First-principles data

LDA run on β-Zr2N2S finished: average volume per atom = 13.9 Å³ per atom; vs experimental value: volume = 14.47 Å³/atom (diffraction)
GGA-PBEsol run on C54 titanium digermanide finished: average volume per atom = 15.5 Å³ per atom; vs experimental value: volume = 15.97 Å³/atom (diffraction)
PET-OMAD-S+D3(BJ) (machine-learned potential) run on yttrium indium nitride (YIn2N3) in Immm finished: average volume per atom = 12.8 Å³ per atom
r²SCAN run on Al3InP2Sb2 in Pmm2 finished: average volume per atom = 25.9 Å³ per atom
GGA-PBEsol run on rubidium silver indium bromide (Rb2AgInBr6) in Fm-3m finished: average volume per atom = 32.0 Å³ per atom
PBE+D3(BJ) run on TiHfN2BrCl in Pm finished: average volume per atom = 18.8 Å³ per atom
GGA-PBEsol run on Heusler GaPd2Li finished: average volume per atom = 13.3 Å³ per atom
r²SCAN run on ZnCdMg2S2O2 in Pm finished: average volume per atom = 17.1 Å³ per atom
PET-OMAD-S (machine-learned potential) run on K2HCl in R-3m finished: average volume per atom = 26.6 Å³ per atom
r²SCAN+rVV10 run on half-Heusler CoTiAs finished: average volume per atom = 14.3 Å³ per atom
GGA-PBEsol run on TiW4 in C2/m finished: average volume per atom = 15.6 Å³ per atom
GGA-PBE run on Al3PAs2 in P3m1 finished: average volume per atom = 22.7 Å³ per atom